Mn9Au31 (P4/m): calculated and measured properties

Volume
- calculated, DFT-r2SCAN: 17.01 Å³/atom
- expt.: 15.88 Å³/atom (diffraction)